At the r²SCAN level, ZrMo2Se8 (space group C2/m, #12) shows a mean density of states in a window of roughly ±0.4 eV centred on EF of 0.504 states/eV per atom.
At the optB86b-vdW level, La2Mn2O3Te2 (space group I4/mmm, #139) (at the lattice parameters of La2Mn2O3Se2) shows a net magnetization of 0.0 μB/atom.
At the r²SCAN+D3(BJ) level, TiSn2Se6 (space group C2/m) (on the lattice of HfSn2Se6) (remark: doubtful: the gap is so narrow that the bands may be crossed or inverted) shows a calculated direct gap Eg,dir of 0.372 eV.
At the SevenNet-0 (machine-learned potential) level, TaNbBi2O10 (space group Amm2, #38) shows a lowest optical-branch frequency at the BZ center (negative for an imaginary mode) of 18.87 cm-1.
At the HSE level, NiCu3In2 (space group P-3m1, #164) shows a calculated bandgap energy of 0.0 eV.
According to Stillinger-Weber (force field), Zn2SSe (space group Pmn21) has a mean atomic volume of 21 Å^3/atom.
According to optB88-vdW, Cd2GeTe4 (space group I-4, #82) has a calculated bandgap energy of 0.3 eV.
According to r²SCAN, Cs2KZrOBr5 (space group I4mm) has a lowest optical-branch frequency at the BZ center (negative for an imaginary mode) of -30.10 cm-1.
According to SevenNet-l3i5 (machine-learned potential), L10 TaIr has a ΔEf of -0.6 eV per atom.
According to r²SCAN+D3(BJ)-ATM, AlIn3N2PAs (space group P1, #1) has a calculated bandgap energy of 0.5 eV.
At the GGA-PBEsol level, Ag2ZnSiS2Se2 (space group Fmm2) (on the lattice of Ag2CdSiS2Se2) shows a lowest optical-branch frequency at the BZ center (negative for an imaginary mode) of 44.74 cm-1.
According to r²SCAN, Y3N2 (space group P-3m1, #164) has a mean density of states in a window of roughly ±0.2 eV centred on EF of 0.296 states/eV per atom, a ħω_p (directional average) of 3.231 eV, a ħω_p,ab of 3.812 eV, an intraband plasma frequency ωp (E ∥ c) of 1.497 eV, a directionally averaged resistivity–mean free path product of 23.70 10⁻¹⁶ Ω m² and an ab-plane ρ × λ of 17.02 10⁻¹⁶ Ω m².
At the rVV10 level, SbSeCl (space group C2/m) (+3% biaxial strain in the (100) plane) shows a mean atomic volume of 29 Å^3/atom.
According to PBE0, Ba4Se3Te (space group I4/mmm) has a calculated bandgap energy of 3.3 eV.
At the rev-vdW-DF2 level, La3YSc4Sb4 (space group I4mm, #107) (shear strain of +3.6% between the [001] and [100] directions) shows a calculated bandgap energy of 0.0 eV.
At the r²SCAN level, AuIn2 (space group Fm-3m) (+0.5% biaxial strain in the (110) plane) (remark: without LO-TO splitting) shows a top zone-centre optical mode of 118 cm-1.
At the HSE level, TaNb2Mo3 (space group P2/m) shows a calculated bandgap energy of 0.0 eV.
At the GGA-PBEsol level, TiO2 (space group Pna2_1, #33) shows a mean atomic volume of 24 Å^3/atom. In the lab, TiO2 (P42/mnm) shows a volume of 10.41 Å³/atom (diffraction).
According to N12, AlB2-type VB2 (space group P6/mmm, #191) has a mean density of states in a window of roughly ±0.2 eV centred on EF of 0.420 states/eV per atom and an avg. Fermi velocity vF of 4.612 10⁵ m/s.
According to HSEsol, CaRhNiSi2 (space group I-4m2) (+1.2% uniaxial strain along [110]) has a calculated bandgap energy of 0.0 eV.
At the GGA-PBEsol level, Ba2CN2BrCl (space group Cm, #8) (remark: doubtful) shows a directional harmonic mean hole mass ⟨1/mh*⟩⁻¹ of 5.898 m₀.
At the GGA-PBEsol level, AuHg2GaTe4 (space group I-42m, #121) shows an elastic stiffness constant C44 of 23.46 GPa, a ν_VRH of 0.343, a polycrystalline longitudinal elastic wave velocity vl of 3.029 km/s, a speed of sound (shear waves, polycrystal) of 1.480 km/s and a θD from elastic constants of 156.0 K.
According to HSE, MgScNO (space group Pmma) has a theoretical density of 3.339 g/cm³, a nearest-neighbor distance averaged over all atoms of 2.057 Å, an a-axis lattice constant of 4.388 Å, a lattice parameter b of 3.721 Å, a c of 6.048 Å and an average Sc-site bond length (4 nearest neighbors) of 2.122 Å.
At the r²SCAN level, K2HgCl4 (space group C2/m, #12) shows an electron effective mass of 0.51 m₀.